Simulation summary

Pt2PbSi2 (P63/mmc)
functional: BEEF-vdW
E_f: -0.34 eV per atom

Ir2Pt5Ge3Si5 (R3m)
functional: DFT (PBEsol)
E_f: -0.13 eV per atom

P2TaTi3 (#107)
functional: PET-OMat-S (machine-learned potential)
E_f: -0.95 eV per atom

FeRu3 (#139)
functional: DFT-LDA
remark: not the ground state; doubtful: it includes the strain energy of another functional's geometry
E_f: 0.17 eV per atom

B6Hf2Mg (#191)
functional: GAM
E_f: -0.56 eV per atom

La4OPTe2 (#10)
functional: BEEF-vdW
remark: doubtful: it includes the strain energy of another functional's geometry
E_f: -1.84 eV per atom

CoCuAl (I4mm)
functional: r2SCAN meta-GGA
E_f: -0.16 eV per atom

I6NbZr (#162)
functional: PET-OMat-S (machine-learned potential)
remark: doubtful: it includes the strain energy of another functional's geometry
E_f: -0.85 eV per atom

AsCLu3 (#63)
functional: r²SCAN+SOC
E_f: -0.97 eV per atom

As4HfNi3PdZr2 (#6)
functional: BEEF-vdW
remark: doubtful: it includes the strain energy of another functional's geometry
E_f: -0.74 eV per atom

strontium peroxide (#205)
functional: DFT (PBEsol)
E_f: -1.93 eV per atom
experiment: SrO2 (I4/mmm): formation enthalpy -633.4 kJ/mol (298 K)

magnesium titanate (#99)
functional: r²SCAN+D3(BJ)
E_f: -3.04 eV per atom
experiment: MgTiO3 (R-3): formation enthalpy -1570 kJ/mol (298 K, Kubaschewski's thermochemical tables)

NSc6 (#162)
functional: r2SCAN meta-GGA
E_f: -0.56 eV per atom

Co3FePd3 (#160)
functional: MACE-MPA-0 (machine-learned potential)
E_f: 0.09 eV per atom

CaLi2Nb2O7 (#139)
functional: WC
E_f: -2.81 eV per atom

tantalum digermanide (#129)
functional: r2SCAN meta-GGA
E_f: -0.13 eV per atom

Ag3Al3Ba2SrY3 (#44)
functional: HSE06 hybrid DFT
E_f: -0.15 eV per atom

Sb4O2S2TeSe (P-1), P-1 order with 100% unlike pairs
functional: r²SCAN+D3(BJ)
E_f: -0.67 eV per atom

Ni3Pd4Sn2 (#12)
functional: HSE06 hybrid DFT
E_f: -0.36 eV per atom

indium oxide (#63)
functional: DFT (PBEsol)
E_f: -1.52 eV per atom
experiment: In2O3 (Ia-3): formation enthalpy -930.9 kJ/mol (298 K)

In6O (#166)
functional: r2SCAN meta-GGA
E_f: -0.24 eV per atom

Mn2FeGe3 (Cmmm)
functional: DFT (PBEsol)
E_f: -0.21 eV per atom

Co2Fe3Ni6Pt (#6)
functional: DFT (PBEsol)
E_f: -0.05 eV per atom

Co4Ge3Mo4Si (#215)
functional: DFT (PBEsol)
E_f: -0.13 eV per atom

Pb2SeTe3Zn2 (#25)
functional: r2SCAN meta-GGA
E_f: -0.37 eV per atom

CCr2Sc2Si2 (#12)
functional: SevenNet-l3i5 (machine-learned potential)
remark: doubtful: it relaxed to a cell whose proportions differ from the given one's by over 8%
E_f: -0.61 eV per atom

Ca2CO4 (Pnma)
functional: mBEEF
remark: doubtful: it includes the strain energy of another functional's geometry
E_f: -2.56 eV per atom

Re5Ga (Cmmm)
functional: optB86b-vdW
remark: doubtful: it includes the strain energy of another functional's geometry
E_f: 0.18 eV per atom

AsB4N2Sb (#115)
functional: r2SCAN meta-GGA
E_f: 0.39 eV per atom

C2H6Cl2STe (P21)
functional: DFT (PBEsol)
remark: doubtful: it includes the strain energy of another functional's geometry
E_f: -0.29 eV per atom

Fr2PdH4 (I4/mmm)
functional: HSE06 hybrid DFT
E_f: -0.31 eV per atom

B4Ca2GaIn3O14 (#146)
functional: HSE06 hybrid DFT
remark: doubtful: it includes the strain energy of another functional's geometry
E_f: -2.33 eV per atom